Task: estimate the rev-vdW-DF2 result for La2S2Te (space group Immm).
Answer: cell volume per atom 36.0 Å³ per atom

Q: What does DFT-PBEsol give for NaCl-type KBr?
A: The cell volume per atom is 35.2 Å³ per atom.
Measurements on it find a volume of 35.94 Å³/atom (diffraction).

Task: estimate the DFT-PBEsol result for SnPb4Se3Te2 (space group I4mm).
Answer: cell volume per atom 30.1 Å³ per atom

Q: What does rVV10 give for PtZrVTe6 (space group Cm)?
A: The cell volume per atom is 29.0 Å³ per atom.

Q: What does DFT (r2SCAN) give for Li3RbS2 (space group C2/m) (+1.5% (100) biaxial strain)?
A: The cell volume per atom is 21.0 Å³ per atom.

Q: What does PET-OMat-S+D3(BJ) (machine-learned potential) give for C10H12Br2CuN4O2 (space group P-1)?
A: The cell volume per atom is 10.5 Å³ per atom.
Measurements on it find a volume of 10.84 Å³/atom (123 K, diffraction).

Task: estimate the DFT-PBEsol result for Na2N2F (space group C2/m).
Answer: cell volume per atom 12.7 Å³ per atom

Task: estimate the DFT-PBEsol result for Zn4PbS3Se2 (space group C2/m).
Answer: cell volume per atom 19.1 Å³ per atom

Q: What does rVV10 give for Al4Fe3Mn2 (space group P-3m1) (pressure: 12 GPa)?
A: The cell volume per atom is 11.5 Å³ per atom.

Q: What does DFT-PBEsol give for SrCaMg4Cu4 (space group P-1)?
A: The cell volume per atom is 21.6 Å³ per atom.

Task: estimate the HSEsol result for Bi2CdHf6 (space group P-62m).
Answer: cell volume per atom 22.1 Å³ per atom

Q: What does PET-OMat-S (machine-learned potential) give for CuAl (space group Pm-3m)?
A: The cell volume per atom is 13.2 Å³ per atom.
Experiment gives CuAl (C2/m) a volume of 14.03 Å³/atom (diffraction).

Q: What does DFT-PBEsol give for Sn2Ru3Nb2 (space group R3m)?
A: The cell volume per atom is 17.2 Å³ per atom.

Q: What does DFT (LDA) give for Fe2Pt5Ni2Si (space group P4/mmm) (remark: doubtful)?
A: The cell volume per atom is 13.0 Å³ per atom.

Q: What does DFT-PBEsol give for ZrRb2I3Br3 (space group R-3m) (pressure: 3 GPa)?
A: The cell volume per atom is 32.6 Å³ per atom.

Task: estimate the DFT (r2SCAN) result for Ni3Pt9Al4 (space group Amm2).
Answer: cell volume per atom 13.9 Å³ per atom

Task: estimate the DFT (r2SCAN) result for Sr2Ag2CuO2Se2 (space group I4/mmm).
Answer: cell volume per atom 18.2 Å³ per atom

Task: estimate the DFT-PBEsol result for SnGaFe6 (space group P4/mmm).
Answer: cell volume per atom 12.2 Å³ per atom

Q: What does DFT (r2SCAN) give for PdCl2 (space group Pa-3)?
A: The cell volume per atom is 19.4 Å³ per atom.
In experiments on PdCl2 (Pnnm), the volume is 23.33 Å³/atom (diffraction).

Q: What does SevenNet-0 (machine-learned potential) give for InAl2As3 (space group Imm2)?
A: The cell volume per atom is 25.4 Å³ per atom.

Task: estimate the rVV10 result for C12H6N2O2S (space group P21/c) (pressure: 6 GPa) (remark: doubtful: the cell isn't fully relaxed).
Answer: cell volume per atom 8.8 Å³ per atom
Experiment gives C12H6N2O2S (P21/c) at ambient pressure a volume of 10.99 Å³/atom (120 K, diffraction).

Task: estimate the PET-OMAD-S (machine-learned potential) result for chalcopyrite CuGaS2 (space group I-42d) (-2.4% biaxial strain in the (110) plane).
Answer: cell volume per atom 17.7 Å³ per atom
As measured, unstrained CuGaS2 (I-42d) has a volume of 18.72 Å³/atom (diffraction).

Task: estimate the rev-vdW-DF2 result for CdClI (space group Cm) (ordered Cm structure with 50% unlike-atom pairs).
Answer: cell volume per atom 30.3 Å³ per atom

Q: What does DFT (r2SCAN) give for AuRbS2O8 (space group P-1)?
A: The cell volume per atom is 14.7 Å³ per atom.
As measured, it has a volume of 14.54 Å³/atom (diffraction).